DFT results

Crystal; Space group; System; experimental value; Theory; Remark; Result
GaAl5P6; P31m; Si substituting for Al (site 1 of 2), 1 in 15; -; r²SCAN+D4; -; "calculated max. energy gap near EF 1.893 eV; calculated E_LUMO − E_HOMO 0.000 eV"
Mg3MoO6; R3; -; -; DFT-HSE06; -; "calculated max. energy gap near EF 3.850 eV; calculated E_LUMO − E_HOMO 3.850 eV"
ordered Mg0.125Cd0.375Zn0.5O; Pm, #6; mercury-on-cadmium substitution (site 3 of 3), 1/6 substitution; -; DFT-HSE06; -; "calculated max. energy gap near EF 1.759 eV; calculated E_LUMO − E_HOMO 1.759 eV"
ordered ZnS0.5Se0.5; Cm, #8; neutral selenium-site vacancy (site 1 of 3), calculated in a cell of 36 atoms; -; DFT-HSE06; -; "calculated max. energy gap near EF 2.197 eV; calculated E_LUMO − E_HOMO 2.197 eV"
A-type Y2O3; -; molybdenum-on-yttrium substitution, 1/12 substitution; undoped Y2O3 (bixbyite, Ia-3): band gap = 5.5 eV; DFT-HSE06; -; "calculated max. energy gap near EF 3.647 eV; calculated E_LUMO − E_HOMO 3.647 eV; total spin moment per cell 3 μ_B"
hexagonal Mg3BN3; -; gallium-on-boron substitution, 1/8 substitution; -; DFT-HSE06; -; "calculated max. energy gap near EF 2.349 eV; calculated E_LUMO − E_HOMO 2.349 eV"
RbCdIrCl6; P312; -; -; DD-RSH-CAM; -; "calculated max. energy gap near EF 6.297 eV; calculated E_LUMO − E_HOMO 6.297 eV"
InNaK2Br4; P2/m, #10; -; -; DD-r²SCANH; -; "calculated max. energy gap near EF 4.948 eV; calculated E_LUMO − E_HOMO 4.948 eV"
chalcopyrite ZnGeP2; I-42d; Cd substituting for Ge, 1 in 8; undoped ZnGeP2 (I-42d): band gap = 2.0 eV (single crystal, absorption edge and electroreflectance); DFT-HSE06; -; "calculated max. energy gap near EF 1.465 eV; calculated E_LUMO − E_HOMO 0.000 eV"
MgCd2Se2Te; P3m1; -; -; r²SCAN0; -; "calculated max. energy gap near EF 2.169 eV; calculated E_LUMO − E_HOMO 2.169 eV"
V2O5; P-1, #2; -; V2O5 (Pmmn): band gap = 2.23 eV; DFT-HSE06; -; "calculated max. energy gap near EF 3.233 eV; calculated E_LUMO − E_HOMO 3.233 eV"
InRbAs; C2/m, #12; silicon-on-indium substitution, 1/12 substitution; -; r²SCAN+SOC; -; "calculated max. energy gap near EF 0.368 eV; calculated E_LUMO − E_HOMO 0.000 eV"
ordered GaP0.25As0.5Sb0.25; P-42m, #111; -; -; DD-r²SCANH; -; "calculated max. energy gap near EF 0.882 eV; calculated E_LUMO − E_HOMO 0.882 eV"
TiI2O7; Cmc2_1, #36; neutral iodine-site vacancy, calculated in a cell of 40 atoms; -; DFT (LDA); doubtful; calculated max. energy gap near EF 1.117 eV
BiInK2Br6; R3, #146; titanium-on-bismuth substitution, 1/4 substitution; -; PBE0-1/3; -; "calculated max. energy gap near EF 3.818 eV; calculated E_LUMO − E_HOMO 3.818 eV; total spin moment per cell 1 μ_B; maximum local spin moment 0.923 μ_B"
AlGa5P4As2; Cm, #8; neutral gallium-site vacancy (next to 1 As and 3 P), calculated in a cell of 36 atoms; -; DFT-PBEsol; -; "calculated max. energy gap near EF 1.216 eV; calculated E_LUMO − E_HOMO 0.000 eV"